{"compound": "PbTiO2Se", "space_group": "Pmm2, orthorhombic", "method": "DFT-PBEsol", "lattice constant a [Å]": 3.691, "lattice constant b [Å]": 5.049, "lattice constant c [Å]": 4.698, "density [g/cm³]": 6.943, "mean distance to the nearest neighbour [Å]": 2.147}
{"compound": "Fe2Co4InSi", "space_group": "R-3m", "system": "+2% biaxial strain in the (0001) plane", "method": "DFT-PBE", "strain normal to the (0001) plane [%]": -1.472}
{"compound": "GeTaVS6", "system": "freestanding sheet, uniaxial strain of +1.5% in the sheet plane, transverse to the shortest primitive vector", "method": "DFT-PBE", "energy relative to the unstrained cell [meV/atom]": 1.542, "uniaxial stress, positive in tension [N/m]": 0.989}
{"compound": "InGaS2", "system": "sheet", "method": "DFT-PBE", "computed smallest direct gap [eV]": 1.990}
{"compound": "kappa-alumina", "method": "DFT (r2SCAN)", "mean electron mass [m_e]": 0.39}
{"compound": "ordered AgCl0.5I0.5", "space_group": "P4mm, tetragonal", "method": "PBE+D3(BJ)", "hole mass (harmonic mean over directions) [m_e]": 0.796}
{"compound": "InAlO3", "space_group": "R3m, rhombohedral", "method": "GW (G₀W₀@PBE)", "computed smallest direct gap [eV]": 3.871}
{"compound": "BiSbTe3", "space_group": "R3m, rhombohedral", "system": "uniaxial strain ε = +2.25% along [1-100]", "method": "PBE+D3(BJ)", "energy relative to the unstrained cell [meV/atom]": 2.425, "uniaxial stress, positive in tension [GPa]": 1.106}
{"compound": "CdI2-type palladium ditelluride", "system": "biaxially strained by +1.2% in the (0001) plane", "method": "DFT-PBEsol", "remark": "without LO-TO splitting", "top optical phonon [cm-1]": 180}
{"compound": "ordered Ba0.5Sr0.5TiO3", "space_group": "Fm-3m, cubic", "system": "biaxially strained by +3% in the (001) plane", "method": "GLLB-SC", "computed smallest direct gap [eV]": 3.701, "experiment": "Ba0.5Sr0.5TiO3 (alloy, Pm-3m): smallest direct gap = 3.96 eV (film, optical transmittance)"}
{"compound": "Ca2TiSnO6", "space_group": "P4/mmm, tetragonal", "system": "at the lattice parameters of Sr2TiSnO6", "method": "BLYP+U", "computed band gap [eV]": 1.91}
{"compound": "B20 cobalt monosilicide", "method": "DFT-PBE", "lattice constant a [Å]": 4.429, "density [g/cm³]": 6.651, "mean distance to the nearest neighbour [Å]": 2.316, "shortest distance from Co to another atom [Å]": 2.316, "experiment": "a = 4.438 Å (cubic chiral CoSi (B20)), density = 6.5 g/cm³ (B20)"}
{"compound": "Sr4SbNbS8", "space_group": "C2/m, monoclinic", "method": "PET-OMat-S (machine-learned potential)", "volume [Å³/atom]": 26.6}
{"compound": "ordered Si0.5Ge0.5", "space_group": "P63/mmc, hexagonal", "method": "revPBE", "remark": "doubtful", "density of states within about 0.2 eV of the Fermi level [states/eV per atom]": 0.347}
{"compound": "La4FeZnO8", "space_group": "P1, triclinic", "method": "PBE+U", "energy of formation [eV/atom]": -3.15}
{"compound": "CoNiGe2Si2", "space_group": "R-3m, rhombohedral", "method": "DFT-PBEsol", "volume [Å³/atom]": 13.8}